According to the study of adsorption in HSE06 (starting from r2SCAN's structures), tetragonal Sr3Ga2O6(0 0 1) surface (I4/mmm, tetragonal) has an adsorption energy of F by HSE06 of 1.32 eV.
At the r²SCAN level, a neutral silicon-site vacancy (V_Si) in hexagonal Ti3Si (P6_3/mmc, hexagonal) shows an energy of a vacancy of the most electronegative element of 4.16 eV and a change of the net moment by a vacancy of 0.00 μB.
According to r2SCAN+rVV10, monoclinic In2S5 (C2/m, monoclinic) has an energy of formation of -0.3 eV per atom.
According to r²SCAN, rhombohedral KSmO2 (R-3m, rhombohedral) has an energy of formation of -2.9 eV per atom.
According to r²SCAN, tetragonal Fe2Zn3 (I4/mmm, tetragonal) has a largest atomic moment of 2.77 μB, a magnetisation of 0.93 T, a size of the spin polarisation at Fermi level of 27 % and a lead of parallel spins over the best other order of 8 meV per magnetic atom.
At the r2SCAN+D4 level, rhombohedral Li2HfI6 (R-3, rhombohedral) shows a density of 5.06 g/cm³ and an energy above competing phases of -20 meV/atom.
Measurements on NiO (Fm-3m) find a shear modulus of 90.8 GPa (at 298 K, from the elastic constants) and a Young's modulus of 231.9 GPa (single crystal, 298 K). At the r2SCAN+U level, NiO (Fm-3m) shows a shear modulus of 108 GPa and a Young's modulus of 277 GPa.
According to r²SCAN, monoclinic C6Te2F12(0 1 1) surface (P2_1/c, monoclinic) has an ionization potential of 6.4 eV.
At the HSE level, Cu16MnMo7O32 (P1) shows a calculated band gap of 0.5 eV.
According to r²SCAN, tetragonal UAu4(1 1 0) surface (I4/m, tetragonal) (remark: on (110), O next to U, H to Au and U) has a barrier to splitting adsorbed H2O in r2SCAN of 0.78 eV, a barrier to splitting gaseous H2O in r2SCAN of 0.12 eV, an energy of H2O's fragments side by side in r2SCAN of -0.74 eV and a transition-state energy for splitting H2O in r2SCAN of 0.124 eV.
According to r2SCAN+rVV10, monoclinic NaGaP (C2/m, monoclinic) has a density of 3.14 g/cm³, an energy above competing phases of 99 meV/atom and a cohesive energy of 2.96 eV/atom.
According to HSE, rhombohedral CoV16Si7O56 (R-3, rhombohedral) has a calculated band gap of 2.2 eV.
According to r²SCAN, MgZn2O3 (Immm) has a volume of 11 Å³ per atom.
According to r²SCAN, the (100) surface of BiInS2 (P21/m) (remark: on (100), next to In and S) has a barrier to splitting gaseous H2 in r2SCAN of 0.882 eV, an energy of H2's fragments side by side in r2SCAN of 0.62 eV and a transition-state energy for splitting H2 in r2SCAN of 0.88 eV.
According to RPBE, orthorhombic Mg11Rh4In9(1 1 0) surface (Cmmm, orthorhombic) (remark: relaxed again to a c axis 19% longer than its try's) has an adsorption energy of OH by RPBE of -1.52 eV, an adsorption energy of Cl by RPBE of -1.97 eV and an adsorption energy of Cl less that of OH by RPBE of -0.447 eV.
According to r²SCAN, monoclinic Ba2Cu2HfS5 (C2/m, monoclinic) has an energy of formation of -1.7 eV per atom.
According to r2SCAN+rVV10, BiSc4Te3 (P-6m2) has a shear modulus of 40 GPa and a Young's modulus of 99 GPa.
According to r²SCAN, monoclinic Mg(BF4)F (C2/c, monoclinic) has a bulk modulus of 33 GPa.
According to r2SCAN+rVV10, orthorhombic Er4GeTe3 (Cmmm, orthorhombic) (remark: 4f levels left out) has a calculated band gap of 0.0 eV.
According to r2SCANh, orthorhombic CuCdVO4 (Cmcm, orthorhombic) has a calculated band gap of 2.0 eV.
At the r2SCAN+rVV10 level, orthorhombic AgCd2GaS4(1 1 0) surface (Pmn2_1, orthorhombic) shows a surface energy of 0.5 J/m².
At the r2SCAN+rVV10 level, tetragonal In4AsP3 (I-42m, tetragonal) shows an energy of formation of -0.3 eV per atom.
At the the study of doping limits (r2SCAN, against HSE06's band edges) level, La3In5O12 (Ia-3d) shows a p-type doping limit above the valence-band top of 1.05 eV.
At the r2SCAN+rVV10 level, KBaPO4 (Pnma) shows an energy of formation of -3.0 eV per atom.
At the r2SCAN+rVV10 level, the (011) surface of ErFeRu (Imma) shows a work function of 3.2 eV.
According to r²SCAN, monoclinic Ag2SnTe2S (Cc, monoclinic) has a bulk modulus of 41 GPa.
At the the study of doping limits (r2SCAN, against HSE06's band edges) level, tetragonal Cu2MgO4 (I4_1/a, tetragonal) shows a p-type doping limit above the valence-band top of 0.55 eV, a n-type doping limit below the conduction-band bottom of -1.08 eV and a lower doping limit of -1.08 eV.
According to r²SCAN, tetragonal AgHg2GaS4 (I-4, tetragonal) has a calculated band gap of 0.5 eV.
According to G0W0 from r2SCAN (with r2SCAN's spin-orbit coupling added), trigonal CaMg2As2 (P-3m1, trigonal) has a calculated least direct gap by G0W0 with spin-orbit coupling of 2.84 eV and a calculated excess of the least direct gap over the band gap by G0W0 with spin-orbit coupling of 0.41 eV.
At the HSE level, cubic TlPaO3 (Pm-3m, cubic) shows a complexity factor of the electrons in HSE06 of 2.7, an electron mass in HSE06, in the lightest direction of 1.46 mₑ, an electron mass in HSE06, in the heaviest direction of 1.46 mₑ, a least vertical distance from the electrons' band to the next, near its edge, in HSE06 of 0.31 eV, an assured complexity factor of the electrons in HSE06 of 2.6 and an assured density-of-states mass of the electrons in HSE06 of 2.11 mₑ.
According to r2SCAN+rVV10, cubic Ni4CdSb12 (Im-3, cubic) has a net moment of 0.0 μB per atom.
According to r²SCAN, O-Ti2NbAl has a volume of 17 Å³ per atom.